First-principles data

| formula | symmetry | case | functional | remark | result | experimental value |
|---|---|---|---|---|---|---|
| CoAl2O4 | Fd-3m | - | PBEsol+U | - | static permittivity 9.3 | static permittivity 9.34 (polycrystal, microwave dielectric measurement) |
| As1 Cu3 O4 | P-43m | n-type conduction | HSE06 + spin-orbit coupling | - | highest power factor over relaxation time (300 K) 2.4 ×10¹⁰ W/(m K² s); highest power factor over relaxation time (600 K) 6.7 ×10¹⁰ W/(m K² s); highest power factor over relaxation time (900 K) 12 ×10¹⁰ W/(m K² s) | - |
| Al5 Cu1 Te8 | C2 | - | r2SCAN+rVV10 and r2SCAN | - | elastic constant (C44) 30.7 GPa; elastic constant (C55) 14.4 GPa; elastic constant (C66) 30.8 GPa; elastic constant (C15) -0.3 GPa; elastic constant (C25) 0.0 GPa; elastic constant (C35) 0.1 GPa | - |
| P2 Se6 Sr2 | P2₁/c | holes in the valence band | HSE06 + spin-orbit coupling | - | Seebeck coefficient at 600 K (doping 1e+18 per cm³) 717 μV/K; Seebeck coefficient at 600 K (doping 1e+19 per cm³) 519 μV/K; Seebeck coefficient at 600 K (doping 1e+20 per cm³) 322 μV/K; Seebeck coefficient at 600 K (doping 1e+21 per cm³) 134 μV/K | - |
| Ba4PdO6 | R-3c | at 300 K | r²SCAN | - | lattice thermal conductivity within one 100 nm grain (a) 2.0 W/(m K); lattice thermal conductivity within one 100 nm grain (b) 2.0 W/(m K); lattice thermal conductivity within one 100 nm grain (c) 2.5 W/(m K) | - |
| Ba3 Cr1 O5 | I4/mcm | - | r2SCAN+U | - | highest mode slope 4.7 cm-1/GPa; highest mode Gruneisen parameter 0.48; least Gruneisen parameter of modes from 50 cm-1 0.0; bulk modulus 77 GPa | - |
| ZrSi2O6 | C2/c | - | r²SCAN | - | vibrational free energy (50 K) 93 meV/atom; vibrational free energy (100 K) 92 meV/atom; vibrational free energy (200 K) 85 meV/atom; vibrational free energy (298 K) 73 meV/atom; vibrational free energy (600 K) 4 meV/atom; vibrational free energy (1000 K) -138 meV/atom | - |
| Ge1 O6 Sr1 Te1 | P312 | - | r²SCAN | signs depend on the cell's orientation | ions' part of the Pockels coefficient (r22) 0.25 pm/V; ions' part of the Pockels coefficient (r41) 0.04 pm/V | - |
| Cr1 Ga1 O6 Pd1 | P4₂nm | at 300 K | r²SCAN | - | median free path (heat carriers) 68 nm; median speed (heat carriers) 4.3 km/s; median lifetime (heat carriers) 15 ps | - |
| baddeleyite-type TiO₂ | P2₁/c | - | r²SCAN | - | strongest infrared line 425 cm-1; strongest infrared line's intensity 1397 km/mol; total infrared intensity 5059 km/mol; highest polar longitudinal frequency 850 cm-1 | - |
| As2 B1 K3 | C2/c | - | r2SCAN + spin-orbit coupling | - | undoped Seebeck coefficient (best conducting, 900 K) -725 μV/K; undoped Seebeck coefficient (second, 900 K) -460 μV/K; undoped Seebeck coefficient (third, 900 K) 152 μV/K | - |
| Ag2 Bi1 O3 | Pnn2 | - | r²SCAN | - | mean phonon frequency (Ag) 89 cm-1; mean phonon frequency (Bi) 121 cm-1; mean phonon frequency (O) 350 cm-1 | - |